Zr2Ga in I4/mcm by vdW-DF3-opt2 => V/N 20.0 Å3/atom; vs lab value: volume = 20.39 Å³/atom (diffraction)
antiperovskite MgNi₃C by r²SCAN+D4 => V/N 10.8 Å3/atom
orthorhombic Ba₂InSbSe₅ in Cmc2₁, no. 36 by r²SCAN+D4 => V/N 30.2 Å3/atom; vs lab value: volume = 29.56 Å³/atom (153 K, diffraction)
orthorhombic HoAu₃ in Pmmn, no. 59 by B3LYP => V/N 20.8 Å3/atom; vs lab value: volume = 19.13 Å³/atom (diffraction)
α-tin(II) oxide by PBE+D3 => V/N 17.5 Å3/atom; vs lab value: volume = 17.46 Å³/atom (diffraction)
oldhamite (calcium monosulfide) by rVV10 => V/N 23.1 Å3/atom; vs lab value: volume = 23.03 Å³/atom (diffraction)
orthorhombic Sr₂SnSe₅ in P2₁2₁2, no. 18 by PBE+D3 => V/N 26.4 Å3/atom; vs lab value: volume = 26.77 Å³/atom (293 K, diffraction)
perovskite KCoF3 in Pm-3m by r2SCAN => V/N 13.3 Å3/atom; vs lab value: volume = 13.49 Å³/atom (diffraction)
rock-salt europium monoselenide by rev-vdW-DF2 => V/N 27.6 Å3/atom; vs lab value: volume = 29.66 Å³/atom (diffraction)
defect chalcopyrite zinc selenogallate in I4̄, no. 82 by PBE0 => V/N 24.4 Å3/atom
Heusler Pd₂ZrAl by vdW-DF3-opt2 => V/N 16.5 Å3/atom
tetragonal TmAu₂ in I4/mmm, no. 139 by r²SCAN0 => V/N 19.8 Å3/atom; vs lab value: volume = 19.69 Å³/atom (diffraction)
orthorhombic Swarts reagent in Ama2, no. 40 by PBEsol => V/N 16.3 Å3/atom; vs lab value: volume = 16.76 Å³/atom (diffraction)
monoclinic NaSmP₂S₆ in P2₁/c, no. 14 by SCAN => V/N 22.0 Å3/atom; vs lab value: volume = 21.80 Å³/atom (diffraction)
aragonite calcium carbonate by r²SCAN+D4 => V/N 11.1 Å3/atom; vs lab value: volume = 11.36 Å³/atom (diffraction)
A15 Nb₃Pb by MACE-MPA-0 (a learned potential that was trained on PBE), at its own relaxed structure and not DFT's => V/N 19.4 Å3/atom; vs lab value: volume = 18.96 Å³/atom (diffraction)